ordered Hf0.5Zr0.5O2 in No. 50 was studied in HSE06 hybrid DFT, where its computed band gap equals 5.95 eV.
Within r2SCAN meta-GGA, Y4Ta3C7 in No. 166 is found to have a volume of 13.6 Å³/atom.
Within HSE06 hybrid DFT, Gd7LuSi6O24 in R3 is found to have a computed band gap of 6.49 eV.
Rb2LiLaH6 in No. 225 was studied in an estimate of Ce³⁺'s light (r2SCAN+U ΔSCF and a learned potential's force constants), where its estimated Stokes shift of Ce³⁺ equals 0.22 eV and its estimated width of each of Ce³⁺'s two emission bands at 300 K equals 284 meV.
BiMg2ScO6 in R3 was studied in HSE06 hybrid DFT, where its formation energy equals -2.29 eV/atom.
ZnAlON in No. 76 was studied in r2SCAN meta-GGA, where its formation energy equals -1.67 eV/atom.
Within HSE06 hybrid DFT, CsAlOTe in No. 63 is found to have a computed least direct gap of 3.23 eV and a computed band gap with spin-orbit coupling of 3.02 eV.
Pd2IrO6 in No. 136 was studied in GGA-PBEsol, where its volume equals 10.7 Å³/atom.
BiInO3 (bismuth indate) in No. 87 was studied in r2SCAN, with faces that a learned potential relaxed and DFT didn't, where its formation energy of a 5 nm particle, from slabs that a learned potential relaxed and DFT didn't equals -1.335 eV per atom.
YZr2CN2 in No. 129 was studied in r2SCAN meta-GGA, where its magnetic moment equals 0.00 μB/atom.
Within r2SCAN+D4, In4Se3 (tetraindium triselenide) in No. 164 is found to have a density of 5.28 g/cm³, an energy above competing phases of 74 meV/atom and a states at Fermi level of 0.01 per eV per atom.
GaPO4 in I-4 was studied in HSE06 with spin-orbit coupling where it matters, at 300 K, where its density-of-states mass of the electrons in HSE06 equals 0.55 mₑ.
Within the study of a defect (r2SCAN+rVV10, against HSE06's band edges, with one trapped carrier's self-interaction removed), substitutional Sn on the Sb site in ordered CsSbTe0.5S1.5 in No. 2 is found to have a dopant's formation energy in mid-gap of 0.41 eV.
Measurements on In2W3O12 (Pbcn) find a volume of 18.38 Å³/atom (diffraction). Within r2SCAN meta-GGA, In2W3O12 (indium tungstate) in No. 230 is found to have a volume of 17.2 Å³/atom.
Within the study of doping limits (r2SCAN, against HSE06's band edges), Bi23IrO36 in No. 1 is found to have a p-type doping limit above the valence-band top of 0.56 eV.
Within r2SCAN+rVV10, TlGd4Al3Ta2O16 in No. 14 is found to have a formation energy of -3.39 eV/atom.
Ti19Ge4N16 in No. 166 was studied in r2SCAN meta-GGA, where its formation energy equals -1.68 eV/atom.
Within r2SCAN+rVV10, Pt2InGaAl in No. 156 is found to have a shear modulus of 55 GPa and a Young's modulus of 149 GPa.
Within r2SCAN meta-GGA, the (131) surface of Ho3Cu3AlSi2 in Amm2 is found to have a surface energy of 1.46 J/m2.
Experiment gives In2O3 (Ia-3) an ionisation energy of 8.15 eV and an electron affinity of 4.5 eV. A (0001)-oriented surface of In2O3 (indium(III) oxide) in No. 166 was studied in r2SCAN+rVV10, where its semilocal ionisation energy equals 7.82 eV and its semilocal electron affinity equals 6.37 eV.
Within r2SCAN meta-GGA, Ta6Ru6SiTe23 in No. 8 is found to have a shear modulus of 15 GPa and a Young's modulus of 37 GPa.
ScTiRu4Al4 in No. 65 was studied in r2SCAN meta-GGA, where its shear modulus equals 102 GPa and its Young's modulus equals 259 GPa.
LiZr3Au2N in No. 227 was studied in r2SCAN meta-GGA, where its mean surface energy of the equilibrium shape equals 1.42 J/m², its share of the equilibrium shape on its main form of face equals 69 %, its flatness of the equilibrium shape equals 1, its elongation of the equilibrium shape equals 1, its sphericity of the equilibrium shape equals 0.93 and its formation energy of a 5 nm particle equals -0.746 eV per atom.
Bi3Ge5BPoO18 in P1 was studied in r2SCANh, where its computed least direct gap equals 4.08 eV, its density equals 6.33 g/cm³ and its energy above competing phases equals 50 meV/atom.
In2Ti2Nb2N3 in P-3m1 was studied in r2SCAN meta-GGA, where its bulk modulus equals 179 GPa.
Zr4TiN5 in I4/m was studied in r2SCAN meta-GGA, where its volume equals 11.6 Å³/atom.
HfZr2O6 in P21/c was studied in r2SCAN meta-GGA, where its bulk modulus equals 193 GPa.
Within r2SCAN meta-GGA, La3Y2Hf5N10 in No. 166 is found to have a formation energy of -1.87 eV/atom.
Within r2SCAN meta-GGA, Co4IrPt4 in No. 65 is found to have a density of 16.46 g/cm³, an energy above competing phases of 33 meV/atom, a cohesive energy of 5.51 eV/atom and a states at Fermi level of 0.58 per eV per atom.
Within r2SCAN+rVV10, HfTe4 in No. 124 (elements: metals) is found to have an energy of the cheapest swap of two unlike atoms of 3.65 eV.
ThCo2AsN in No. 63 was studied in r2SCAN meta-GGA, where its volume equals 14.5 Å³/atom.
Within r2SCAN meta-GGA, Bi2TiO5 in No. 4 is found to have a density of 8.19 g/cm³, an energy above competing phases of 59 meV/atom and a cohesive energy of 4.93 eV/atom.